Simulation summary

Task: estimate the r2SCAN result for Zn4VS5 (zinc vanadium sulfide) (P1).
Answer: formation energy from the elements -0.92 eV per atom

Q: What does r2SCAN give for Lu6Zr21C26 (lutetium zirconium carbide) (Fm-3m)?
A: The K0 is 202 GPa.

Q: What does r2SCAN+rVV10 give for RbScI3 (rubidium scandium iodide) (P6_3/mmc)?
A: The volumetric mass density is 4.37 g/cm^3, the energy relative to the most stable decomposition products is 7 meV/atom and the atomisation energy per atom is 3.35 eV per atom.

Task: estimate the r2SCAN result for ThAl2Si2 (thorium aluminum silicide) (P-3m1).
Answer: magnetization M 0.00 μB per atom

Q: What does r2SCAN give for wurtzite BN?
A: The volumetric mass density is 3.49 g/cm^3, the energy relative to the most stable decomposition products is 78 meV/atom and the atomisation energy per atom is 6.79 eV per atom.
In experiments on BN (P63mc), the density is 3.48 g/cm³ (wurtzite, 300 K). In experiments on BN (phase not stated), the cohesive energy is 1299 kJ/mol, or 6.732 eV per atom (heats of formation).

Q: What does r2SCAN give for the (0001) facet of Sc2Zr2Tl4C3 (scandium zirconium thallium carbide) (P-3m1)?
A: The surface energy is 0.18 J m⁻².

Task: estimate the r2SCAN+rVV10 result for GeSbTe (Imm2).
Answer: atomic volume 28.5 Å³/atom

Q: What does r2SCAN give for Lu8Si4O21 (P1)?
A: The volumetric mass density is 7.37 g/cm^3, the energy relative to the most stable decomposition products is 36 meV/atom and the atomisation energy per atom is 6.90 eV per atom.

Q: What does r2SCAN give for the (100) surface of UHf3C4 (Pm-3m) (remark: on the UHfC2 side of (100), with the saddle 0.03 eV below the gas)?
A: The r²SCAN barrier height Eb for dissociative chemisorption of gaseous NH3 is 0.00 eV.

Task: estimate the r2SCAN result for the (131) facet of ScCo2RuB2 (scandium cobalt ruthenium boride) (Cmmm).
Answer: work function 4.29 eV

Q: What does HSE06 give for B8 MgTe?
A: The calculated band-gap energy is 1.50 eV.
When MgTe (phase not stated) is measured, the band gap is 3.5 eV (approximate).

Q: What does r2SCAN give for BaCr4S7 (barium chromium sulfide) (P2_1/c)?
A: The formation energy from the elements is -1.30 eV per atom.

Task: estimate the r2SCAN result for the (10-1) facet of Co9Ga8Sb2 (cobalt gallium antimonide) (P-1).
Answer: surface energy 1.13 J m⁻²

Task: estimate the r2SCAN result for Cs3KLi2(PO4)2 (P1).
Answer: K0 49 GPa

Q: What does r2SCAN+rVV10 give for InGaAs2 (indium gallium arsenide) (P-42c)?
A: The volumetric mass density is 5.51 g/cm^3, the energy relative to the most stable decomposition products is 16 meV/atom and the atomisation energy per atom is 3.33 eV per atom.

Q: What does r2SCAN+U give for La4Cu3WO12 (lanthanum copper tungsten oxide) (P2_1/c)?
A: The formation energy from the elements is -2.62 eV per atom.

Task: estimate the r2SCAN result for intermetallic MnAl (P4/nmm).
Answer: max. atomic moment 3.19 μ_B, volume magnetization μ0M 0.00 T, magnitude of the spin polarization at the Fermi level 0.00 % and E(lowest non-FM order) − E(FM) -105 meV per magnetic atom
As measured, MnAl (phase not stated) has a saturation magnetisation of 0.704 T. As measured, MnAl (τ, P4/mmm) has an ordered moment of 1.94 μB (for Mn).

Task: estimate the r2SCAN+rVV10 result for Ba4Ge2Te3 (F-43m).
Answer: magnetization M 0.00 μB per atom

Task: estimate the r2SCAN result for the (10-1) surface of ZnAl3GeN5 (P21).
Answer: surface energy 2.16 J m⁻²

Task: estimate the r2SCAN result for Ga3AlN4 (gallium aluminum nitride) (Pmn2_1).
Answer: formation energy from the elements -0.88 eV per atom

Q: What does RPBE give for the (0001) facet of InSn4Sb (indium tin antimonide) (R-3m)?
A: The CO adsorption energy using the revised PBE functional of Hammer, Hansen and Nørskov is -0.01 eV, the COOH adsorption energy using the revised PBE functional of Hammer, Hansen and Nørskov is 0.16 eV and the DFT-RPBE adsorption energy of CO relative to that of COOH is -0.17 eV.

Task: estimate the HSE06+D3 result for Cd5ZnOHS5Cl (Cm).
Answer: atomic volume 21.5 Å³/atom

Task: estimate the r2SCAN+D4 result for the 2H-MoTe2 (0001) surface.
Answer: surface energy 0.16 J m⁻²

Task: estimate the the study of doping limits (r2SCAN, against HSE06's band edges) result for YSc5N6 (yttrium scandium nitride) (C2/m).
Answer: depth of the n-type pinning level below the bottom of the conduction band -2.23 eV and EF − EV at the p-type doping limit -0.06 eV

Q: What does HSE06 give for Li2ZnO2 (lithium zinc oxide) (P6_3/mmc)?
A: The calculated minimum direct band gap is 3.69 eV.

Task: estimate the r2SCAN result for a neutral vacant titanium site in Ti33Ge2Si13 (F222) (Ti-rich).
Answer: energy of formation 0.13 eV

Q: What does r2SCAN+U give for Mn2FeSbO6 (P21/c)?
A: The magnetization M is 0.00 μB per atom.
In the lab, Mn2FeSbO6 (ilmenite-type, Fe/Sb disordered, R-3) shows a saturation moment per atom of 0.435 μB (ceramic, 10 K, SQUID magnetometry).

Task: estimate the r2SCAN result for Sr2Gd5As5O2 (I4/mmm).
Answer: volumetric mass density 6.86 g/cm^3, energy relative to the most stable decomposition products 132 meV/atom, atomisation energy per atom 5.12 eV per atom and electronic density of states at the Fermi level N(EF) 0.04 per eV per atom

Q: What does PBEsol give for the (211) surface of Ti4Ge3 (I-43d)?
A: The surface energy is 2.12 J m⁻².

Task: estimate the r2SCAN+rVV10 result for GaC5NH5I3 (P-1).
Answer: volumetric mass density 3.18 g/cm^3, energy relative to the most stable decomposition products 135 meV/atom and atomisation energy per atom 4.35 eV per atom

Task: estimate the r2SCAN+rVV10 result for intermetallic CsPt2Al2 (R-3m).
Answer: magnetization M 0.00 μB per atom

Task: estimate the r2SCAN+U result for CdFe16Ge7O32 (Cm) (remark: the magnetic order is undecided).
Answer: magnetization M 0.61 μB per atom